{"compound": "C2InSc4Sn", "space_group": "P-6m2", "method": "GGA-PBEsol", "average DOS within approximately ±0.4 eV of the Fermi level [states/eV per atom]": 0.473}
{"compound": "Y5Ir4Ni", "space_group": "P4/mmm", "system": "(101) surface, 9.8 Å film", "method": "GGA-PBEsol", "surface energy σ [J m-2]": 1.96}
{"compound": "D022 Al3Nb", "space_group": "I4/mmm", "system": "Ca_Nb defect, 1 in every 9 substituted", "method": "SevenNet-l3i5 (machine-learned potential)", "ΔE_sub [eV]": 1.66}
{"compound": "B4CrW3", "space_group": "Imm2", "system": "(100) facet, thickness t = 4.6 Å", "method": "GGA-PBEsol", "net magnetic moment μ [μ_B/atom]": 0.05}
{"compound": "TaSn2SSe5", "space_group": "Cm", "system": "sheet, 1 layer", "method": "r²SCAN+D3(BJ)", "⟨dNN⟩ [Å]": 2.592, "out-of-plane distance between the outermost atoms [Å]": 3.426, "unit-cell parameter a [Å]": 3.700, "b [Å]": 19.99}
{"compound": "CdCu3GaMg", "space_group": "P6_3mc", "method": "optB86b-vdW", "remark": "doubtful: it includes the strain energy of another functional's geometry", "Mg2Cu3Ga–Cd2Cu3Ga mixing energy (P63/mmc endmembers as reference) [meV/atom]": -19.31}
{"compound": "AlCuHg2S4", "space_group": "I-4", "method": "GGA-PBEsol", "ΔHf [eV atom⁻¹]": -0.50}
{"compound": "Al3Ga4Sb7", "space_group": "R3", "system": "V_Sb⁰ defect (next to 3 Al and 1 Ga), 28-atom supercell, elemental reference states", "method": "HSE06 hybrid DFT", "remark": "doubtful: it includes the strain energy of another functional's geometry", "E_form [eV]": 3.94}
{"compound": "CoPt3", "space_group": "P4/mmm", "method": "PET-OMat-S (machine-learned potential)", "ΔHf [eV atom⁻¹]": -0.08}
{"compound": "ScZn3Zr", "system": "thin film exposing the (010) face, approximately 13 Å thick, indexed in the ordered unit cell, with Er on the outermost Sc sites", "method": "WC", "calculated Eg [eV]": 0.00}
{"compound": "Ta3Mo2", "space_group": "R-3m", "method": "r2SCAN meta-GGA", "average DOS within approximately ±0.4 eV of the Fermi level [states/eV per atom]": 0.738}
{"compound": "CrV5W4", "space_group": "P4/mmm", "system": "(110) facet, thickness t = 8.5 Å", "method": "vdW-DF-cx", "remark": "doubtful: it includes the strain energy of another functional's geometry", "surface energy σ [J m-2]": 3.42}
{"compound": "Ti5Si3", "space_group": "P63/mcm", "system": "Ag substituting for Ti (8-fold site), 1 in 30", "method": "optPBE-vdW", "average DOS within approximately ±0.4 eV of the Fermi level [states/eV per atom]": 0.748}
{"compound": "In4BiTe3", "space_group": "I4/mmm", "system": "neutral Te vacancy (site 2 of 2), 32-atom cell", "method": "HSE06 hybrid DFT", "average DOS within approximately ±0.4 eV of the Fermi level [states/eV per atom]": 0.323}
{"compound": "HfMg4Sc6Zr", "space_group": "I4/mmm", "method": "HSE06 hybrid DFT", "volume per atom [A^3/atom]": 23.7}
{"compound": "GdPdSb", "system": "thin film exposing the (10-10) face, thickness: approx. 8 Å", "method": "PBEsol+U+SOC", "calculated Eg [eV]": 0.00}
{"compound": "Ga6P3As2Sb", "space_group": "Cm", "system": "neutral Ga vacancy (site 5 of 6), 36-atom cell, from the pure elements", "method": "PET-OMat-S (machine-learned potential)", "E_form [eV]": 2.72}
{"compound": "RuRh3", "space_group": "Pm-3m", "system": "neutral Ru vacancy, 32-atom cell, Rh-rich", "method": "PET-OMat-S (machine-learned potential)", "E_form [eV]": 1.15}
{"compound": "MgSe2Zn", "space_group": "Cm", "system": "V_Mg⁰ defect (site 2 of 4), 32-atom supercell", "method": "r2SCAN meta-GGA", "mean outward NN displacement Δr around the defect [Å]": 0.002, "maximum host-atom displacement [Å]": 0.207}
{"compound": "CaS4Sr3", "space_group": "Cmmm", "method": "WC", "volume per atom [A^3/atom]": 25.8}
{"compound": "Np2Se5", "space_group": "P4_2/nmc", "experiment": "a = 5.449, c = 10.643 Å (100 K, diffraction)", "method": "GGA-PBEsol", "unit-cell parameter a [Å]": 5.384, "c-axis lattice parameter [Å]": 10.38}
{"compound": "Br3ClFr4", "space_group": "Pm-3m", "system": "Te_Br defect, 1 in every 12 substituted", "method": "DD-r²SCANH", "calculated E_LUMO − E_HOMO [eV]": 3.313, "cell spin magnetic moment [μB]": 1, "maximum site-projected spin moment [μB]": 0.581}
{"compound": "BaGe2Rh3", "space_group": "P6/mmm", "system": "Sr_Ba defect, 1 in every 6 substituted", "method": "HSE06 hybrid DFT", "ΔE_sub [eV]": -0.18}
{"compound": "Au3BaSi", "space_group": "I4mm", "method": "r2SCAN meta-GGA", "unit-cell parameter a [Å]": 4.713, "c-axis lattice parameter [Å]": 10.19}
{"compound": "A15 Mo3Pt", "system": "As_Pt defect, 1 in every 8 substituted", "method": "r²SCAN+SOC", "ΔE_sub [eV]": 0.04}
{"compound": "As2PtRb4", "space_group": "R-3m", "method": "r2SCAN meta-GGA", "unit-cell parameter a [Å]": 5.870, "c-axis lattice parameter [Å]": 28.22}
{"compound": "Lu2Ge2O7", "space_group": "C2/m", "system": "neutral O vacancy (site 2 of 3), 33-atom cell, from the pure elements", "method": "r2SCAN meta-GGA", "E_form [eV]": 4.50}
{"compound": "HfO3Sr", "space_group": "R-3c", "system": "Sr_Hf⁰ defect, 40-atom supercell", "method": "r²SCAN+D3(BJ)", "cell spin magnetic moment [μB]": 2, "maximum site-projected spin moment [μB]": 0.246}
{"compound": "YAuAgIn", "space_group": "F-43m", "system": "(110) surface, 9.7 Å film", "method": "r2SCAN meta-GGA", "surface energy σ [J m-2]": 1.04}
{"compound": "HfZrSiGeO8", "space_group": "I-4m2", "method": "DD-r²SCANH", "calculated Eg [eV]": 7.78}
{"compound": "RhPt2Ga2", "space_group": "P-3m1", "system": "(10-11) surface, 8.8 Å film", "method": "r²SCAN+SOC", "surface energy σ [J m-2]": 1.54}
{"compound": "FeSSe", "space_group": "P2_13", "system": "(001) facet, thickness t = 13.8 Å", "method": "HSE12", "calculated min. direct gap [eV]": 3.074}